{"compound": "Ni4PdPtFe2", "space_group": "P4/mmm, no. 123", "method": "BEEF-vdW", "net spin moment [Bohr magnetons per atom]": 1.2}
{"compound": "Mn3Pb3Se5Te", "space_group": "P3m1", "method": "DFT-r2SCAN", "net spin moment [Bohr magnetons per atom]": 1.2}
{"compound": "VLiC2O6", "space_group": "R-3, no. 148", "method": "PBEsol+SOC", "net spin moment [Bohr magnetons per atom]": 0.2}
{"compound": "Au4MnGa", "space_group": "Cmmm", "method": "r2SCAN+rVV10", "net spin moment [Bohr magnetons per atom]": 0.7}
{"compound": "LiGdMg2", "space_group": "I4/mmm, no. 139", "method": "PBEsol+SOC", "net spin moment [Bohr magnetons per atom]": 0.0}
{"compound": "Mn2Pt3Co4", "space_group": "C2/m, no. 12", "method": "DFT-PBEsol", "net spin moment [Bohr magnetons per atom]": 1.5}
{"compound": "Al3CoRh2", "space_group": "P4/mmm, no. 123", "method": "OFR2", "net spin moment [Bohr magnetons per atom]": 0.1}
{"compound": "Co6Pd5Mn", "space_group": "Cmmm, no. 65", "method": "DFT-HSE06", "net spin moment [Bohr magnetons per atom]": 1.5}
{"compound": "MnPt4CoNi3", "space_group": "Imm2", "method": "DFT-HSE06", "net spin moment [Bohr magnetons per atom]": 1.1}
{"compound": "Ni2GdP2", "space_group": "I4/mmm, no. 139", "system": "+0.8% uniaxial deformation along [100]", "method": "EV93", "net spin moment [Bohr magnetons per atom]": 1.4}
{"compound": "trirutile VTa2O6", "method": "PBEsol+SOC", "remark": "not the ground state", "net spin moment [Bohr magnetons per atom]": 0.3}
{"compound": "RhAgF6", "space_group": "R-3", "method": "TM", "net spin moment [Bohr magnetons per atom]": 0.2}
{"compound": "Pt6CoCr", "space_group": "P4mm, no. 99", "method": "r2SCAN+rVV10", "net spin moment [Bohr magnetons per atom]": 0.0}
{"compound": "Rb3CrO8", "space_group": "I-42m", "system": "on the lattice of K3CrO8", "method": "DFT-PBEsol", "net spin moment [Bohr magnetons per atom]": 0.1}
{"compound": "CuFeAg2P2O8", "space_group": "P-4, no. 81", "method": "DFT (LDA)", "net spin moment [Bohr magnetons per atom]": 0.3}
{"compound": "Hf2Co6B", "space_group": "Fm-3m", "method": "WC", "net spin moment [Bohr magnetons per atom]": 0.2}
{"compound": "CoFe8Pd3", "space_group": "P2/m", "method": "HSEsol", "net spin moment [Bohr magnetons per atom]": 2.4}
{"compound": "FeCr", "space_group": "Pmma, no. 51", "method": "mBEEF", "remark": "doubtful", "net spin moment [Bohr magnetons per atom]": 0.4, "measured": "Fe0.5Cr0.5 (alloy, Im-3m): saturation moment per atom 0.93 μB (saturation magnetisation at 0 K)"}
{"compound": "AlCoSrO6", "space_group": "P-31c, no. 163", "system": "with the lattice vectors of SrCoGaO6", "method": "DFT-HSE06", "net spin moment [Bohr magnetons per atom]": 0.4}
{"compound": "LaCoZn3", "space_group": "Pm-3m", "system": "at 10 GPa", "method": "mTASK", "net spin moment [Bohr magnetons per atom]": 0.3}
{"compound": "Co4EuAs3", "space_group": "P4/mmm, no. 123", "method": "DFT-r2SCAN", "net spin moment [Bohr magnetons per atom]": 0.9}
{"compound": "NbFeGe2", "space_group": "Pmmn, no. 59", "system": "parallel (FM) spin order", "method": "rev-vdW-DF2", "net spin moment [Bohr magnetons per atom]": 0.7}
{"compound": "GeCu3O4", "space_group": "Pc, no. 7", "system": "with the lattice vectors of SnCu3O4", "method": "DFT-r2SCAN", "net spin moment [Bohr magnetons per atom]": 0.1}
{"compound": "FeRuZn6", "space_group": "Cmcm", "system": "+2.25% shear strain between [010] and [001]", "method": "DFT-HSE06", "net spin moment [Bohr magnetons per atom]": 0.0}
{"compound": "MnO", "space_group": "R-3m", "system": "-3.6% biaxial strain in the (0001) plane", "method": "DFT-PBEsol", "net spin moment [Bohr magnetons per atom]": 0.0}
{"compound": "MnBa2TeO6", "space_group": "P4/mmm, no. 123", "method": "DFT-r2SCAN", "net spin moment [Bohr magnetons per atom]": 0.4}
{"compound": "PtRhMnMg", "space_group": "F-43m, no. 216", "method": "HSEsol", "net spin moment [Bohr magnetons per atom]": 1.2}
{"compound": "FeMnGe", "space_group": "Pmmn, no. 59", "method": "DFT-r2SCAN", "net spin moment [Bohr magnetons per atom]": 1.8}
{"compound": "W2MnPtNi2", "space_group": "P4mm", "method": "DFT-HSE06", "net spin moment [Bohr magnetons per atom]": 0.0}
{"compound": "NbVZr2Ti4As4", "space_group": "Amm2", "method": "DFT-r2SCAN", "net spin moment [Bohr magnetons per atom]": 0.1}
{"compound": "NiGeO3", "space_group": "R-3", "system": "R-3 order with 62% unlike pairs", "method": "DFT-r2SCAN", "remark": "not the ground state", "net spin moment [Bohr magnetons per atom]": 0.4}
{"compound": "CuNiCo4", "space_group": "P3m1, no. 156", "method": "DFT-PBEsol", "net spin moment [Bohr magnetons per atom]": 1.2}